MnS3 (space group P21/m) was studied in PBE, where its volume equals 22.2 Å³ per atom.
Within HSEsol, Sr2Br3 (space group P63mc) is found to have a volume of 32.2 Å³ per atom.
Within r2SCAN+rVV10, hexagonal FeO2H (space group P6_3/mmc) is found to have a volume of 8.8 Å³ per atom. Experiment gives FeO2H (Cmc21) a volume of 9.31 Å³/atom (diffraction).
monoclinic SrAcInO4 (space group P2_1/c) (no spin) was studied in r2SCAN, where its volume equals 16.5 Å³ per atom.
Within r2SCAN+U, monoclinic MnF3 (space group C2/c) is found to have a volume of 12.7 Å³ per atom. In experiments on it, the volume is 12.55 Å³/atom (diffraction).
Cu3NbTe3S (space group R3m) was studied in r2SCAN+rVV10, where its volume equals 24.4 Å³ per atom.
Within r2SCAN, monoclinic Ni3Te4 (space group C2/m) is found to have a volume of 20.4 Å³ per atom.
hexagonal LiPuSb (space group P6_3/mmc) was studied in PBE, where its volume equals 23.5 Å³ per atom.
monoclinic Cs2NiO2(O2) (space group C2/c) was studied in r2SCAN+U, where its volume equals 22.8 Å³ per atom.
Within r2SCAN+U, tetragonal CrRuO4 (space group I4_1md) is found to have a volume of 10.3 Å³ per atom.
Within r2SCAN, hexagonal CaPd5 (space group P6/mmm) is found to have a volume of 17.9 Å³ per atom. Experimentally, it has a volume of 16.15 Å³/atom (diffraction).
Within r2SCAN, orthorhombic Y2GaGe2 (space group Immm) is found to have a volume of 21.5 Å³ per atom.
Within r2SCAN+rVV10, CaBiO2Cl (space group Pcca) (no spin) is found to have a volume of 21.2 Å³ per atom.
cubic TiRh2Be (space group Fm-3m) was studied in r2SCAN, where its volume equals 12.7 Å³ per atom.
Within r2SCAN, orthorhombic TiMn2Pt3Sb3 (space group Imm2) is found to have a volume of 20.1 Å³ per atom.
Within r2SCAN, tetragonal Li2Be5H12 (space group P-4) is found to have a volume of 8.4 Å³ per atom.